## ScMn$_{6}$AlGe$_{5}$ [P-6m2]
r2SCAN results
formation energy: -0.26 eV per atom

## ullmannite-type IrSbSe, carriers: electrons
HSE06 with spin-orbit coupling where it matters, at 300 K results
density-of-states mass of the electrons in HSE06: 3.69 mₑ

## Ag2In2GeS6 [Cc]
HSE06 results
calculated band gap: 2.07 eV
observed: optical gap 1.96 eV (single crystal, 300 K, at fixed absorption level 300 cm-1, optical transmission)

## Sc$_{4}$CoNi$_{2}$ [I4/mmm]
r2SCAN results
density: 4.96 g/cm³
energy above competing phases: 28 meV/atom
cohesive energy: 4.65 eV/atom
states at Fermi level: 0.61 per eV per atom

## AgCuSe$_{2}$ [C2/m]
r2SCAN+rVV10 results
volume: 19.9 Å³ per atom

## Ca$_{3}$Ni$_{7}$B$_{2}$ [R-3m]
r2SCAN with the coupling to phonons results
Sommerfeld coefficient γ in r2SCAN: 6.72 mJ/(mol K²)

## Y3VO6 [Ia-3]
r2SCAN+U results
remark: the magnetic order is undecided
largest atomic moment: 1.62 μB
magnetisation: 0.17 T
lead of parallel spins over the best other order: 0.0 meV per magnetic atom

## LiCdSb(11-20) [P6$_{3}$mc]
r2SCAN results
surface energy: 0.41 J/m²

## Cr2B [I4/mcm], (310) surface, no spin
r2SCAN results
surface energy: 4.03 J/m²

## V$_{3}$Te$_{2}$ [I4/mmm]
r2SCAN+rVV10 results
volume: 19.8 Å³ per atom

## CaLaO$_{2}$(O$_{2}$) [Cm]
HSE06 results
calculated least direct gap: 1.81 eV

## CaHfGeO$_{5}$ [C2/c]
r2SCAN results
formation energy: -3.01 eV per atom

## Sc$_{5}$AlSe$_{4}$ [I4/m], compare: mixture
BEEF-vdW against the same mixture relaxed again results
energy in BEEF-vdW above the mixture of its competing phases: 62 meV per atom

## Ba$_{2}$ScO$_{4}$ [I4/mmm]
r2SCAN results
density: 5.48 g/cm³
energy above competing phases: 55 meV/atom
cohesive energy: 5.77 eV/atom
states at Fermi level: 0.61 per eV per atom

## MgCoGa$_{2}$ [P2$_{1}$/c]
PBEsol results
bulk modulus: 102 GPa

## SrAg$_{3}$Sb$_{2}$ [C2/m]
r2SCAN results
density: 7.33 g/cm³
cohesive energy: 2.95 eV/atom
states at Fermi level: 0.496 per eV per atom

## MgGeN$_{2}$ [I-42d]
r2SCAN results
formation energy: -0.71 eV per atom

## CaTaN2 [R-3m], (10-14) surface
r2SCAN results
work function: 1.86 eV

## NdP$_{5}$ [P2$_{1}$/m]
r2SCAN results
volume: 21.6 Å³ per atom

## Hf4TiC5 [I4/m]
PBEsol+DMFT at 600 K with a fixed double counting, paramagnetic results
paramagnet's gap by DMFT: 0.0 eV
mass enhancement by DMFT: 1.01
electronic heat capacity coefficient γ by DMFT, per formula unit: 3.2 mJ/(mol K²)
largest instantaneous local moment along one axis by DMFT: 1.48 μB
paramagnet's largest lasting local moment along one axis by DMFT: 0.00 μB

## MgAl2S4 [Fd-3m]
r2SCAN results
volume: 18.9 Å³ per atom
observed: MgAl2S4 (Pnma): volume 19.10 Å³/atom (diffraction)

## kesterite Cu$_{2}$ZnGeTe$_{4}$
HSE06+D3 results
calculated least direct gap: 0.96 eV
calculated band gap with spin-orbit coupling: 0.50 eV
density: 6.17 g/cm³
energy above competing phases: -5 meV/atom
observed: Cu2ZnGeTe4 (stannite, I-42m): density 6.067 g/cm³ (300 K, X-ray)

## Mg$_{3}$Rh$_{4}$Pb [R-3m]
r2SCAN results
formation energy: -0.46 eV per atom

## MgAlO(PO$_{4}$) [P2$_{1}$/c]
r2SCAN results
electronic permittivity: 2.40